Calculated properties

Compound & Space group & Case & Functional & Remark & Result & observed \\
\hline
AgBrI$_{3}$Na$_{3}$ & #221 & - & WC & - & calculated smallest direct gap 1.822 eV & - \\
CaAuAgIn & F-43m & - & PBEsol & - & elastic constant C44 31.29 GPa; Poisson's ratio (Hill average) 0.368; longitudinal speed of sound in a polycrystal 3.289 km/s; transverse speed of sound in a polycrystal 1.505 km/s; elastic Debye temperature 184.1 K & - \\
rhombohedral perovskite KNbO$_{3}$ & - & - & RPA@r²SCAN & doubtful: it includes the strain energy of another functional's geometry & formation energy -2.7 eV/atom & KNbO3 (orthorhombic perovskite, Amm2): formation enthalpy -1336 kJ/mol, or -2.769 eV/atom (powder, 298 K, oxide melt solution calorimetry with thermochemical cycle) \\
F$_{6}$IrRb & #166 & - & Hartree-Fock & - & largest spin moment on one atom 1.384 μB & - \\
2H-Se$_{2}$W & - & under biaxial strain of +4.5% in the (0001) plane & rVV10 & without LO-TO splitting & highest zone-center phonon frequency 273 cm-1 & unstrained Se2W (P63/mmc): highest zone-centre phonon 310 cm⁻¹ (resonant Raman scattering) \\
cubic perovskite BaMoO$_{3}$ & - & - & r²SCAN+rVV10 & - & density of states within about 0.4 eV of the Fermi level 0.394 states/eV per atom & - \\
AlAsSeSi & #156 & - & LDA & - & hole mass (harmonic mean over directions) 0.323 m_e & - \\
InO$_{3}$Sn & #162 & - & r²SCAN+D3(BJ) & - & formation energy -1.6 eV/atom & - \\